First-principles data

RuP4 in P41212 | r²SCAN | volume 15.5 Å³ per atom [lab value: RuP4 (P-1): volume = 15.44 Å³/atom (diffraction)]